Crystal & Symmetry & System & Functional & Remark & Result & measured \\
\hline
Cu3 Si1 & Pmm2, no. 25 & - & PET-MAD-S 1.6 (machine-learned potential) & - & atomic volume 11.7 Å^3/atom & - \\
Al5 Bi4 In2 P3 & R3m, no. 160 & - & DFT (r2SCAN) & - & atomic volume 28.4 Å^3/atom & - \\
As2 Mg1 & I4$_1$22, no. 98 & in the unit cell of CdAs$_2$ & B1WC & - & calculated minimum direct energy gap 1.449 eV & - \\
Ga3 N1 P1 Sb1 & P3m1, no. 156 & - & DFT-PBEsol & - & calculated E$_{gap}$ 0.00 eV & - \\
A15 Nb$_3$Ge & - & under uniaxial strain of +0.75% in the [110] direction & DFT (r2SCAN) & doubtful & strain energy -0.739 meV per atom & - \\
Al1 O6 Sr2 Ta1 & C2/m, no. 12 & - & MACE-MPA-0 (machine-learned potential) & - & atomic volume 12.1 Å^3/atom & - \\
Cl6 Rb2 Se1 & Fm$\bar{3}$m, no. 225 & - & hybrid DFT (HSE06) & - & atomic volume 29.6 Å^3/atom & volume 27.59 Å³/atom (diffraction) \\
Nb1 Ni1 & P4/mmm, no. 123 & - & r2SCAN+SOC & - & near-Fermi-level density of states (DOS, window half-width ≈ 0.2 eV) 0.883 states/eV per atom & - \\
C1 Ta2 & P$\bar{3}$1m, no. 162 & - & SG4 & - & lowest q = 0 optical phonon frequency ν$_{opt}$ (minus sign if imaginary) 116.3 1/cm & - \\
ordered MgAl$_{1.5}$In$_{0.5}$O$_4$ & Cm, no. 8 & - & MACE-MPA-0 (machine-learned potential) & - & lowest q = 0 optical phonon frequency ν$_{opt}$ (minus sign if imaginary) 43.49 1/cm & - \\
O2 Pb1 & C2/m, no. 12 & - & hybrid DFT (HSE06) & - & calculated minimum direct energy gap 0.840 eV & - \\
Fe4HfSi3 & P4/mmm & -3% biaxial strain in the (001) plane & SCAN & - & strain energy 37.49 meV per atom; average in-plane stress (tensile positive) -16.66 GPa & - \\
C1 N5 V6 & P$\bar{3}$m1, no. 164 & - & DFT-PBEsol & - & incompressibility 339 GPa & - \\
wolframite-type MgWO$_4$ & - & (001) in-plane biaxial strain of +0.8% & DFT (r2SCAN) & without LO-TO splitting & highest Γ-point phonon frequency 914 1/cm & unstrained MgWO4 (wolframite, P2/c): highest zone-centre phonon 916.8 cm⁻¹ (highest Raman-active mode (Ag); infrared modes not listed, Raman spectroscopy) \\
1T-SiTe$_2$ & - & (0001) in-plane biaxial strain of -1.2% & hybrid DFT (HSE06) & - & calculated E$_{gap}$ 0.00 eV & - \\
ordered Cs$_{0.5}$K$_{1.5}$AuAs & Pm, no. 6 & - & MACE-MPA-0 (machine-learned potential) & - & lowest q = 0 optical phonon frequency ν$_{opt}$ (minus sign if imaginary) 34.40 1/cm & - \\